Volume: theory against experiment

ScCd3 (P63/mmc). Calculations give 21.1 Å³/atom with DFT-r2SCAN, 21.76 Å³/atom with DFT-PBE and 20.47 Å³/atom with DFT-PBEsol. Measurements give 21.05 Å³/atom (diffraction).

Ba10(PO4)6S (P-3). Calculations give 17.08 Å³/atom with DFT-r2SCAN. Experiment gives 17.00 Å³/atom (diffraction).

Bi3O4Cl (C2/c). Calculations give 19.37 Å³/atom with DFT-HSE06, 18.38 Å³/atom with DFT-PBEsol and 19.31 Å³/atom with PBE0. Experiment gives 18.66 Å³/atom (293 K, diffraction).

BaSbTe3 (P212121). Calculations give 36.73 Å³/atom with DFT-HSE06, 35.54 Å³/atom with r²SCAN+rVV10 and 36.86 Å³/atom with DFT-r2SCAN. Measurements give 35.51 Å³/atom (diffraction).

C6N4S2Cl2 (P21/c). Calculations give 15.38 Å³/atom with r²SCAN+D3(BJ)-ATM, 15.24 Å³/atom with r²SCAN+D3(BJ) and 16.24 Å³/atom with HSE06+D3. In the lab it is 15.53 Å³/atom (293 K, diffraction).

Tl4PbTe3 (I4/mcm). Calculations give 33.41 Å³/atom with PBE0, 31.12 Å³/atom with DFT-PBEsol and 33.4 Å³/atom with DFT-r2SCAN. In the lab it is 31.96 Å³/atom (diffraction).

monoclinic WP2. Calculations give 14.22 Å³/atom with DFT (LDA), 14.45 Å³/atom with DFT-HSE06 and 14.85 Å³/atom with DFT-PBE. Experiment gives 14.60 Å³/atom (diffraction).

SnF4 (I4/mmm). Calculations give 12.2 Å³/atom with DFT (LDA), 14.02 Å³/atom with DFT-HSE06 and 13.08 Å³/atom with DFT-r2SCAN. In the lab it is 13.01 Å³/atom (diffraction).